Calculations on the strontium palladium copper germanide SrPdCuGe2 in No. 119 with PET-OMAD-S (machine-learned potential) yield a C44 of 39.75 GPa, a Poisson's ratio (Voigt–Reuss–Hill average) of 0.303, a longitudinal sound speed in the polycrystalline material of 4.243 km/s, a S-wave velocity of the polycrystalline material of 2.258 km/s and a Debye temperature from elastic constants of 282.8 K.

Calculations on the indium aluminum antimonide In4AlSb5 in No. 160 with BLYP+D3(BJ) yield a formation energy per atom of -0.08 eV per atom.

With DD-RSH-CAM, we obtain for reidite (zirconium silicate) in No. 88 (under an applied pressure of 15 GPa) a theoretical bandgap of 7.81 eV. When ZrSiO4 (I41/amd) at ambient pressure is measured, the band gap is 7.1 eV (estimate from synchrotron-excited luminescence spectra).

With LAK, we obtain for intermetallic Cu4InAu3Sn4 in No. 121 (remark: doubtful: it includes the strain energy of another functional's geometry) a mixing energy relative to CuInSn and CuAuSn in the P42/mmc structure of 4.942 meV/atom.

With HSE06+D3, we obtain for LaBrI2 in No. 63 ((010) plane strained biaxially by +1.5%) a lowest zone-center optical phonon frequency (negative if imaginary) of 44.37 cm⁻¹.

Calculations on spinel nickel germanate ((001) plane strained biaxially by +2%) with rigid-ion Morse (force field) yield a mean atomic volume of 10.3 Å^3/atom.

With PBEsol, we obtain for Zn4TeS3 in No. 186 a low-frequency dielectric constant of 9.8.

With r2SCAN, we obtain for tungsten dinitride in No. 227 ((001) plane strained biaxially by +1.2%) a density ρ of 4.511 g/cc, an average nearest-neighbor distance of 1.850 Å, a shortest center-to-vertex distance in the W coordination polyhedron of 1.850 Å, a distance from tungsten to the furthest atom in its first coordination sphere of 1.850 Å and a strain perpendicular to the (001) plane of -1.766 %. In experiments on unstrained WN2 (hexagonal), the density is 7700 kg/m³.

With PET-OMAD-S (machine-learned potential), we obtain for zirconium(IV) nitride in No. 166 a lowest zone-center optical phonon frequency (negative if imaginary) of 88.14 cm⁻¹.

With r2SCAN, we obtain for Cd7SeTe6 in No. 160 a density ρ of 5.641 g/cc, an average nearest-neighbor distance of 2.798 Å, a unit-cell parameter a of 4.597 Å, a unit-cell edge length c of 78.74 Å and a mean Cd-site bond distance (CN = 4) of 2.815 Å.

Calculations on the strontium aluminum fluoride SrAlF6 in No. 225 ((001) plane strained biaxially by +2.4%) with HSE06 (remark: without LO-TO splitting) yield a top zone-centre optical mode of 593 cm⁻¹.

With HLE17, we obtain for SnSi4C5 in I-4 a direction-averaged hole mass mh (harmonic mean) of 0.506 m_0.

Calculations on the zinc platinum arsenide ZnPtAs in No. 216 (lattice parameters set to MgPtAs values) with PET-OMat-S (machine-learned potential) (remark: without LO-TO splitting) yield a top zone-centre optical mode of 131 cm⁻¹.

Calculations on NbMoSi4C6 in No. 156 with BLYP (remark: doubtful: it includes the strain energy of another functional's geometry) yield a formation energy per atom of 0.00 eV per atom.

Calculations on CaCdOS in No. 186 with HSE06 yield a C13 of 46.49 GPa, a C33 of 112.0 GPa, a C44 of 29.26 GPa, a Poisson's ratio (Voigt–Reuss–Hill average) of 0.304, a longitudinal sound speed in the polycrystalline material of 5.097 km/s and a S-wave velocity of the polycrystalline material of 2.705 km/s.

With HSE06, we obtain for the barium copper phosphide BaCu2P2 in No. 129 a density of states N(E) averaged over approximately EF ± 0.2 eV of 0.318 states/eV per atom, a GH of 45.38 GPa, an E_VRH of 114.2 GPa, a C11 of 125.0 GPa, a C12 of 63.13 GPa and a C13 of 54.56 GPa.

With HSE06, we obtain for chalcopyrite CuAlS2 in I-42d a theoretical lowest direct bandgap of 3.160 eV. Measurements on it find a band gap of 3.5 eV (chalcopyrite, 298 K).

With HISS, we obtain for Pt4GeSi in No. 123 a lowest zone-center optical phonon frequency (negative if imaginary) of 74.05 cm⁻¹.

Calculations on NiZnGe in P4/nmm with MACE-MPA-0 (machine-learned potential) yield a K0 of 91 GPa.

Calculations on SrTlClBr2 in No. 11 with PBEsol yield a mean electronic dielectric constant ε∞ of 3.659 and a directionally averaged long-wavelength refractive index of 1.913.

Calculations on RuIrNiAl3 in P3m1 with PBEsol yield a C33 of 395.2 GPa, a C44 of 74.86 GPa, an orientationally averaged unscreened plasma frequency of 4.613 eV, a ħω_p,ab of 4.623 eV, an intraband plasma frequency ωp (E ∥ c) of 4.593 eV and a direction-averaged ρλ of 13.55 10⁻¹⁶ Ω m².

Calculations on the cesium magnesium zinc arsenide CsMgZn3As3 in No. 25 with r2SCANh yield a theoretical bandgap of 1.13 eV.

Calculations on intermetallic NiAu4In in No. 123 with r2SCAN+rVV10 (remark: doubtful) yield a density of states N(E) averaged over approximately EF ± 0.2 eV of 0.442 states/eV per atom.

Calculations on Al4P3Sb in No. 38 with PET-OMAD-S (machine-learned potential) yield an average lattice thermal conductivity at 300 K of 27.60 W/m-K and a mean phonon thermal conductivity κph at 300 K, excluding phonon-isotope scattering of 27.93 W/m-K.